Simulation summary

SnMnSe3 (R3) was studied in DFT-PBE, where its ΔH_f equals -0.37 eV atom⁻¹. Within DFT-PBEsol, V3SnGe4 (P-43m) (on the lattice of SnSi3Ge4) is found to have a magnetization M of 0.35 μB/atom. ordered Sc0.5In0.5N (P-3m1) (+2.4% uniaxial strain along [0001]) was studied in DFT-PBEsol, where its calculated bandgap energy equals 0.53 eV. Within PET-OMat-S (machine-learned potential), Cr3VC4 (Pmmm) is found to have a ΔH_f of -0.03 eV atom⁻¹. mercury selenide (P3221) was studied in DFT-PBE, where its a-axis lattice constant equals 4.577 angstrom, its cell parameter along the c axis equals 9.969 angstrom, its calculated density equals 7.699 g/cc and its mean nearest-neighbour distance equals 2.518 angstrom. Experimentally, HgSe (F-43m) has a density of 8.25 g/cm³ (300 K). Al2ZnCGe (P3m1) (at 16 GPa) was studied in DFT-PBE (remark: doubtful), where its mean nearest-neighbour distance equals 2.164 angstrom, its distance from germanium to the furthest atom in its first coordination sphere equals 2.456 angstrom and its relative volume change equals -21.24 %. Within optB88-vdW, V2BiTaLi4O12 (R3) (+2.4% biaxial strain in the (0001) plane) is found to have a calculated E_g^dir of 1.662 eV. Within GLLB-SC, GaAl2P2As (P3m1) is found to have a calculated bandgap energy of 2.19 eV. NbTa2C3 (P-6) was studied in DFT-r2SCAN, where its ΔH_f equals -0.20 eV atom⁻¹. Ag2Pt3Ru5 (Cmmm) (-3% uniaxial strain along [100]) was studied in CHGNet 0.3.0 (machine-learned potential), where its average volume per atom equals 15.3 Å³ per atom. Within DFT-PBEsol, ordered Ba0.5Sr0.5TiO3 (Fm-3m) is found to have a calculated bandgap energy of 1.74 eV. Experiment gives Ba0.5Sr0.5TiO3 (alloy, Pm-3m) a band gap of 3.46 eV (film, optical absorption edge). Within DFT-PBE, TiSiC2 (P3m1) is found to have an elastic tensor component C13 of 102.1 GPa, an elastic tensor component C33 of 351.6 GPa, an elastic tensor component C44 of 48.04 GPa, an isotropic Poisson ratio (VRH) of 0.303, a v_L (polycrystal) of 9.104 km/s and a speed of sound (shear waves, polycrystal) of 4.835 km/s.